Computed values

Compound  Space group  System  Functional  Remark  Result  experimental value
magnesium manganese fluoride MgMnF4  No. 123  -  CHGNet 0.3.0 (machine-learned potential)  -  volume 11.2 Å³/atom  -
intermetallic Zr10Sn7  No. 162  -  SCAN  doubtful: it includes the strain energy of another functional's geometry  formation energy -0.69 eV/atom  -
SbScSe3  No. 160  at 8 GPa  PET-OMAD-S (machine-learned potential)  -  volume 21.1 Å³/atom  -
C2HfSi  No. 160  -  rev-vdW-DF2  -  volume 13.2 Å³/atom  -
ordered Sn0.125Ge0.125Si0.75  No. 111  +2.25% uniaxial strain along [110]  PW91  -  energy relative to the unstrained cell 4.546 meV/atom; uniaxial stress, positive in tension 2.850 GPa  -
gallium aluminum oxide GaAlO3  No. 161  -0.5% uniaxial strain along [1-100]  hybrid DFT (HSE06)  -  calculated smallest direct gap 5.884 eV  GaAlO3 (alloy, R-3c): band gap = 6.45 eV (film, XPS energy-loss onset)
F8PTa  No. 65  -  PBE0@PBE  -  calculated band gap 4.70 eV  -
K3NaO8Se2  No. 164  on the lattice of K3NaS2O8  DFT (PBEsol)  -  bulk modulus 48 GPa  -